cesium rubidium oxide CsRbO [Pnma, orthorhombic] / r2SCAN / crystallographic density Dx: 4.50 g/cm³ / energy relative to competing phases: 14 meV per atom / E_coh per atom: 2.50 eV/atom
Cs₂AgSbCl₆ double perovskite / HSE06 / theoretical smallest direct gap: 3.28 eV
sodium iron chloride NaFeCl₄ [Cmc2₁, orthorhombic] / r²SCAN+U+rVV10 / mean atomic volume: 23.6 Å3/atom [experiment: NaFeCl4 (P212121): volume 26.45 Å³/atom (diffraction)]
Li9Sm3Tl4 [C2] / the learned potential PET-OMat, at its own relaxed structure and not DFT's / equilibrium volume predicted by a machine-learned interatomic potential: 21.81 Å3/atom / formation energy from a machine learning potential at its own optimized geometries: -0.221 eV/atom / machine-learned force field energy above the hull of competing phases at MLFF-optimised geometries: 35 meV per atom
LiFeF4 [Cmmm] / r²SCAN+U / mean atomic volume: 10.8 Å3/atom
Gd₃Ag₂In intermetallic [P-3m1, trigonal] / r2SCAN / maximum atomic magnetic moment μ_max: 7.37 μB / saturation magnetization: 1.75 T / abs(P(EF)): 57 % / energy by which FM order is favored over the best competing order: 5 meV per magnetic atom
Pt₂TeI₆ [P-1, triclinic] / HSE06 / theoretical smallest direct gap: 1.42 eV
potassium copper indium selenide KCuIn₂Se₄ [Cc, monoclinic] / r2SCAN / formation energy per atom: -0.79 eV/atom
Co₂(AsO₄)(OH) [Cc, monoclinic] / a study of an altermagnet's splitting in HSE06 (with r²SCAN+U's k-mesh correction) (remark: from a coarse k-mesh) / mean AM spin splitting at the HSE06 level: 0.043 eV
AlAsO₄ [Cmmm, orthorhombic] / r2SCAN / formation energy per atom: -2.17 eV/atom [experiment: AlAsO4 (P3121): formation enthalpy -1431.1 kJ/mol, or -2.4721 eV/atom (298.15 K)]
Cs₂NbOBr₅ [I4mm, tetragonal] / r²SCANh / mean atomic volume: 35.0 Å3/atom
rubidium nickel bromide RbNiBr₃ [Pm-3m, cubic] / r²SCAN+rVV10 / maximum atomic magnetic moment μ_max: 1.44 μB / saturation magnetization: 0.00 T / energy by which FM order is favored over the best competing order: -255 meV per magnetic atom